First-principles data

1. tetragonal AgAl$_3$ (space group #123): r2SCAN cell volume per atom 16 Å^3/atom
2. Ag (space group Fm-3m): PBE cell volume per atom 18 Å^3/atom [experimental value: volume = 16.87 Å³/atom (diffraction)]
3. hexagonal WTa$_2$N$_3$ (space group #189): MACE-MPA-0 (machine-learned potential) (remark: without LO-TO splitting) highest phonon wavenumber at q = 0 (without LO–TO splitting) 490 cm⁻¹
4. rhombohedral YTlS$_2$ (space group #166): PET-OMAD-S (machine-learned potential) elastic stiffness constant C$_{44}$ 28.25 GPa, Poisson's ratio (Voigt–Reuss–Hill average) 0.267, polycrystalline longitudinal sound velocity 3.830 km/s, transverse elastic wave velocity in the polycrystal 2.160 km/s, Debye characteristic temperature from elastic data 244.6 K
5. ZnSe: PBEsol cell volume per atom 22 Å^3/atom [experimental value: volume = 22.55 Å³/atom (diffraction)]
6. zinc-blende CdTe (space group F-43m): revPBE+D3(BJ) computed energy gap 0.9 eV [experimental value: band gap = 1.44 eV (cubic, direct)]
7. rhombohedral AlBN$_2$ (space group #160): MS2 hole effective mass m$_h$* harmonically averaged over directions 0.808 m₀
8. hexagonal SnAg$_2$Au (space group #187): r2SCAN (remark: doubtful) electrical resistivity at 300 K 15 μΩ cm
9. hexagonal ScAgO$_2$ (space group #194): r2SCAN CBM effective mass 0.59 m₀
10. alpha-Sc, -4.5% uniaxial deformation along [0001]: r2SCAN cell volume per atom 24 Å^3/atom [experimental value: unstrained Sc (P63/mmc): volume = 24.81 Å³/atom (diffraction)]
11. rhombohedral ordered Mg$_{0.5}$Zn$_{0.5}$O (space group #160), +2.25% uniaxial deformation along [11$\bar{2}$0], cell otherwise fixed: PBE+D3(BJ)+U computed direct gap E$_g$,dir 2.269 eV [experimental value: Mg0.5Zn0.5O (alloy, P63mc): band gap = 4.5 eV (film)]
12. AlN, at p = 5 GPa: GW (G₀W₀@PBE) computed energy gap 5.9 eV [experimental value: AlN (adamantine, P63mc) at ambient pressure: band gap = 6.2 eV (300 K)]
13. trigonal GaInAsP$_3$ (space group #156): GFN1-xTB (tight binding) cell volume per atom 23 Å^3/atom
14. B3 AlP, (001)-plane biaxial strain: -0.5%: r2SCAN CBM effective mass 0.32 m₀
15. hexagonal In$_2$CuNi$_3$ (space group #187), using the Ni$_3$AgIn$_2$ cell parameters: r2SCAN average DOS within approximately ±0.2 eV of the Fermi level 0.569 states/eV per atom, Drude ħω_p (rms average over x, y and z) 4.088 eV, ħω_p,ab 3.701 eV, Drude ħω_p (c-axis component) 4.769 eV, product of resistivity and electron mean free path, averaged over directions 13.54 10⁻¹⁶ Ω m², ρ$_{0λ}$ within the basal plane 15.41 10⁻¹⁶ Ω m²
16. cubic Laves phase Al$_2$Lu (space group #227): PBE cell volume per atom 19 Å^3/atom
17. tetragonal V$_2$ZrHfN$_4$ (space group #123): LDA magnetization M 0.0 μ_B/atom
18. LiGa2Sn (space group Fm-3m): rev-vdW-DF2 cell volume per atom 22 Å^3/atom
19. half-Heusler SnNiHf (space group #216): PBE heat of formation -0.6 eV per atom
20. B19 WIr (space group Pmma), +1.5% biaxial strain in the (001) plane: LDA average DOS within approximately ±0.2 eV of the Fermi level 0.610 states/eV per atom, average Fermi velocity 5.882 10⁵ m/s
21. Cs2AgSbCl6 double perovskite (space group Fm-3m): LDA hole effective mass m$_h$* harmonically averaged over directions 0.395 m₀
22. Si, at p = 1.5 GPa: GW (G₀W₀@PBE) computed direct gap E$_g$,dir 3.187 eV [experimental value: Si (Fd-3m) at ambient pressure: smallest direct gap = 3.37 eV (0 K, at Gamma point)]
23. trigonal WTiN (space group #156), using the TiWC cell parameters: PBEsol ρ$_{0λ}$ within the basal plane 10.15 10⁻¹⁶ Ω m², product of resistivity and electron mean free path along the c direction 9.213 10⁻¹⁶ Ω m²
24. cubic Na$_2$S: PBE+D3(BJ) (remark: doubtful) hole effective mass m$_h$* harmonically averaged over directions 0.988 m₀